Simulation summary

PET-OMat-S+D3(BJ) (machine-learned potential) predicts that ordered Ba$_{0.5}$Sr$_{1.5}$S$_{3}$ (space group Imm2, No. 44) has a formation energy per atom of -1.8 eV per atom.
DFT-LDA predicts that LiCaH3 (space group Pm-3m) has an electron band mass of 0.45 m_0.
HSE06 hybrid DFT predicts that In4Ga4SSe7 (space group P3m1) has a calculated widest gap in the density of states around E$_{F}$ of 1.209 eV and a calculated HOMO-LUMO energy gap ΔE$_{HL}$ of 1.209 eV.
DFT-LDA gives an ultrathin sheet of TiSSe (space group R3m, No. 160) (1 monolayer) (remark: doubtful) an E$_{vac}$ − E$_{VBM}$ of 6.4 eV.
r2SCAN meta-GGA predicts that GaB$_{6}$As (space group C2, No. 5) has a lattice parameter along the a axis of 10.51 Å, a lattice constant b of 12.92 Å and a unit-cell edge length c of 6.270 Å.
DFT-LDA predicts that the (11-20) surface of CuPt-ordered GaAlAs2 (space group R3m) (8.0 Å film) has a specific surface energy of 0.8 J m⁻².
optB88-vdW gives rock-salt rubidium bromide (space group Fm-3m, No. 225) a calculated widest gap in the density of states around E$_{F}$ of 4.222 eV and a calculated HOMO-LUMO energy gap ΔE$_{HL}$ of 4.222 eV. In experiments on RbBr (Fm-3m), the optical gap is 6.6 eV (lowest absorption peak).
WC predicts that a (0 0 1)-oriented cadmium monoxide surface (space group Fm-3m, No. 225) (11.6 Å thick) has a D(E) averaged from about 0.2 eV below to about 0.2 eV above E$_{F}$ of 0.052 states/eV per atom.